formula & space group & system & measured & theory & remark & result \\
\hline
FO$_2$Ta & P4/mmm & - & FO2Ta (Pm-3m): optical gap 4.1 eV (powder, diffuse reflectance) & HSE06 & - & calculated direct band gap 4.08 eV \\
BiSnSr & Cmcm & - & - & the learned potential PET-MAD, at its own relaxed structure and not DFT's & - & volume after relaxation with a machine learning potential 34.10 A^3/atom; MLIP formation energy (MLIP-relaxed structures) -0.594 eV/atom; ML-potential decomposition energy (negative if stable, all structures relaxed with the same potential) 98 meV/atom \\
Na₂(OH)Br & P2₁/m, #11 & - & - & r2SCAN+rVV10 & - & calculated energy gap 4.30 eV \\
O$_3$TeTl$_2$ & P3 & - & - & r2SCAN & - & m$_h$* along the heaviest direction 1.37 m_0; m*$_{DOS}$,h 0.68 m_0; vertical energy spacing from the valence band edge to the next band below 1.31 eV; closest approach in energy of the top valence band to the next lower band around the VBM 1.18 eV \\
BaPb(BO3)2 & R-3 & - & - & r2SCAN, at 300 K with vibrations & - & phonon-corrected volume V at 300 K from the r2SCAN meta-GGA 13.83 A^3/atom \\
NaAlSi & P4/nmm & - & resistivity 19700 μΩ cm (tetragonal anti-PbFCl type, along c, 300 K, electrical transport) & r2SCAN & - & ρ(300 K) 138.9 μΩ-cm \\
NaAsSe2 & Pm & - & - & G0W0 from r2SCAN (with r2SCAN's spin-orbit coupling added) & - & calculated minimum direct band gap (G0W0+SOC) 0.74 eV; smallest vertical gap minus band gap by single-shot GW including spin-orbit effects 0.00 eV \\
NaZnNb3O9 & P3c1 & - & - & r2SCAN & - & density ρ 5.00 g cm⁻³; energy above the convex hull of competing phases 62 meV/atom; energy of cohesion 6.01 eV/atom \\
Hg2O & P-1 & - & - & rev-vdW-DF2 & - & average volume per atom 19.7 A^3/atom \\
F$_6$PoSr & R-3 & - & - & PBEsol & - & average volume per atom 13.9 A^3/atom \\
Be$_3$Cu$_2$Zr & P6/mmm & - & - & phonons alone in PBEsol, at 300 K & - & electron mean free path at 300 K 8.9 nm \\
antiperovskite CSc$_3$Sn & - & - & - & r2SCAN+rVV10 & - & density ρ 4.80 g cm⁻³; energy above the convex hull of competing phases -126 meV/atom; energy of cohesion 5.69 eV/atom; density of states at the Fermi energy 0.50 per eV per atom \\
NaS$_2$Sc & R-3m & temperature: 300, bands: hse06, carriers: holes, doping: 19 & - & AMSET (r2SCAN's bands fitted to HSE06's, with spin-orbit coupling) & - & relative contribution of polar optical phonons to hole scattering in the pure crystal at 300 K 94 %; hole POP scattering rate at 300 K (undoped crystal) 87.9 per ps; S (AMSET, p = 10¹⁹ cm⁻³, T = 300 K) 287 μV K⁻¹ \\
BaP$_2$Pb$_2$ & P6$_3$/mmc & - & - & HSE06 & - & calculated energy gap 0.48 eV \\
CN$_2$Pb & P2$_1$/m & - & - & r2SCAN+rVV10, averaged at 300 K & - & mean hole effective mass m$_h$* 0.65 m_0 \\
LaSnSbO6 & R3 & - & - & r2SCAN & - & effective mass of electrons 0.43 m_0 \\
AlAuTe$_2$ & Ibam & - & - & r2SCAN+D4 & - & density ρ 6.68 g cm⁻³; energy above the convex hull of competing phases -3 meV/atom \\
H$_4$MgN$_2$ & Ibam & - & - & the Bethe-Salpeter equation (on r2SCAN's bands) & - & BSE binding energy of the lowest singlet exciton 0.942 eV; energy of the first bright exciton relative to the lowest singlet exciton 0.000 meV; energy of the first non-dark singlet exciton relative to the lowest singlet 0.000 meV; total oscillator strength density of the lowest-lying bright exciton 1.84 per nm³; oscillator strength of the first bright exciton along its strongest polarization direction 5.5 per nm³; singlet–triplet energy gap ΔE$_{ST}$ 176.1 meV \\
Cs$_2$F$_6$InLi & Fm-3m & - & - & HSE06 & - & average volume per atom 16.8 A^3/atom \\
FO$_2$Re & Cmmm & - & - & r2SCAN+rVV10, for the best-conducting or the mean polarisation & - & photon energy for an interband contribution of 1 to the imaginary permittivity (light polarized along the best-conducting direction or polarization-averaged) 0.36 eV; first plasmon energy E$_p$ (best-conducting or mean polarisation) 2.40 eV \\
CaMgZr2N4 & P2/m & - & - & DD-r2SCANH with spin-orbit coupling & - & offset of the lowest direct gap above the band gap computed with DD-r²SCANH 0.04 eV \\
TmOBr & P4/nmm & - & - & vdW-DF-cx & 4f levels left out & calculated energy gap 4.26 eV \\
β-BaF$_6$Zr & - & - & - & r2SCAN & - & formation energy per atom -4.16 eV/atom \\
Ga2CrS4 & C2/m & - & - & r2SCAN+rVV10 & - & magnetic moment 0.00 μB/atom \\